Computed values

Compound, Symmetry, System, Functional, Remark, Result, measured
C15 ZrCo2, #227, +1.5% (001) biaxial strain, DFT (LDA), -, electronic DOS in a window of about ±0.2 eV centered on the Fermi energy 1.297 states/eV per atom; elastic strain energy 5.814 meV/atom; avg. in-plane stress (+ = tension) 4.568 GPa, -
CsNaTeSe, P3m1, -, sX-LDA, -, computed lowest direct bandgap 0.913 eV; hole eff. mass (directional harmonic avg.) 1.633 m0, -
ZrPdCuIn, #216, fixed TiPdCuIn cell, DFT (LDA), -, computed band-gap energy 0.00 eV, -
TiSHI, #160, -, rVV10, -, elastic modulus C13 11.90 GPa; elastic modulus C33 55.75 GPa; elastic modulus C44 8.59 GPa; median optical transition energy E_med 3.067 eV; Poisson's ratio (Hill) 0.284, -
MgAl2GeO6, P-3m1, on the lattice of MgAl2SnO6, HSE06+D3(BJ), -, computed lowest direct bandgap 0.502 eV, -
UCoGa5, #123, -, DFT-PBEsol, -, lattice parameter along the a axis 4.179 Å; lattice parameter c 6.593 Å; density 9.312 g/cm³; mean nearest-neighbor separation 2.579 Å, "a = 4.236, c = 6.728 Å, density = 8.88 g/cm³ (HoGa5Co type, single crystal, X-ray density, X-ray diffraction)"
Ca2Ni2GaSn3, #8, under 0.5 GPa pressure, DFT (r2SCAN), -, electronic DOS in a window of about ±0.2 eV centered on the Fermi energy 0.340 states/eV per atom, -
Sr4ZnCdSi4O2S12, #81, -, hybrid DFT (HSE06), -, conduction-band effective mass 0.37 m0, -
TiNb4C4, #87, -, DFT-PBEsol, -, elastic modulus C33 552.8 GPa; elastic modulus C44 132.4 GPa; Poisson's ratio (Hill) 0.235; longitudinal wave velocity of the polycrystalline aggregate 7.914 km s⁻¹; transverse wave speed cT in a polycrystalline solid 4.660 km s⁻¹; Debye temperature derived from elastic moduli 671.9 K, -
γ-InSe, R3m, +1% uniaxial strain along [1-100], rev-vdW-DF2, -, elastic strain energy 0.459 meV/atom; uniaxial normal stress (compression negative) 0.507 GPa, -
Mg3HgS4, #25, -, M11-L, -, conduction-band effective mass 0.26 m0, -
LaY4, #166, -, DFT-PBEsol, -, wavenumber of the lowest-lying optical phonon at the Brillouin zone centre (negative if imaginary) 37.63 1/cm, -
C6H5I2N, #19, "+2% biaxial strain in (010), no Poisson relaxation", rVV10, -, conduction-band effective mass 1.68 m0, -
Mn3Co4Ni5, Pmm2, -, DFT (LDA), doubtful: it includes the strain energy of another functional's geometry, formation energy 0.01 eV per atom, -
HfNiGa, P-62m, "+3% uniaxial strain along [0001], other dimensions held", WC, -, electronic DOS in a window of about ±0.2 eV centered on the Fermi energy 0.410 states/eV per atom, -
Au5BiS4, #2, -, DFT-PBEsol, -, lattice parameter along the a axis 4.100 Å; cell length b 7.632 Å; lattice parameter c 7.702 Å; density 9.877 g/cm³; mean nearest-neighbor separation 2.363 Å, -
Sc4CSeS2, #66, -, PET-OMAD-S (machine-learned potential), -, Hill shear modulus 67.49 GPa; E_VRH 166.8 GPa; ω_max(Γ) of the simulation cell 530.1 1/cm; total-energy difference E − E(ordered I4/mmm) 11.89 meV/atom; Poisson's ratio (Hill) 0.236; longitudinal wave velocity of the polycrystalline aggregate 6.850 km s⁻¹, -
Co3Ni3Ge2Si4, #6, -, DFT (r2SCAN), -, distance from silicon to the closest atom in its first coordination shell 2.275 Å; longest Si–neighbour distance in the first coordination sphere 2.704 Å, -
TaNiB, #63, under 4 GPa pressure, DFT-PBEsol, -, mean atomic volume 10.7 Å^3/atom, -
aluminum niobate (AlNbO4), #18, +1% (100) biaxial strain, DFT-PBEsol, -, lattice parameter along the a axis 4.445 Å; cell length b 4.986 Å; lattice parameter c 5.543 Å; density 4.971 g/cm³; mean nearest-neighbor separation 1.923 Å; distance from aluminum to the closest atom in its first coordination shell 1.881 Å, -
Pb5Se4Te, #160, -, BEEF-vdW, -, computed lowest direct bandgap 1.658 eV, -
GeH3BrClF, #62, -, DFT (LDA), -, hole eff. mass (directional harmonic avg.) 2.882 m0, -
CoPdSi, #129, -, DFT-PBEsol, -, bulk modulus B0 214 GPa, -
chalcopyrite CdSiAs2, I-42d, -, TASK, -, conduction-band effective mass 0.11 m0, -
CoRu2Cu, P4/mmm, -, DFT (LDA), doubtful, net magnetic moment μ 0.14 Bohr magnetons per atom, -
tritin tetroxide (Sn3O4), #14, -3% (100) biaxial strain, hybrid DFT (HSE06), -, computed lowest direct bandgap 2.603 eV, -
Hg3Zn3Se4Te2, #156, +1% (0001) biaxial strain, B3LYP, "doubtful: the k-mesh, or the interpolation on it, may be too coarse", computed band-gap energy 0.35 eV, -
C8H9NSe, P-1, -, rVV10, -, mean atomic volume 10.3 Å^3/atom, -
HfZrSi4C6, #8, "+2% biaxial strain in (001), no Poisson relaxation", DFT-PBEsol, -, conduction-band effective mass 0.32 m0, -
CoNi3Ge2, #99, fixed PtNi3Ge2 cell, WC, -, net magnetic moment μ 0.07 Bohr magnetons per atom, -
ZrTa3C4, Pm-3m, -, DFT (LDA), -, electronic DOS in a window of about ±0.2 eV centered on the Fermi energy 0.294 states/eV per atom, -
Zr3Pt2NiGe3, #156, +0.5% (11-20) biaxial strain, DFT (r2SCAN), doubtful, conduction-band effective mass 1.15 m0, -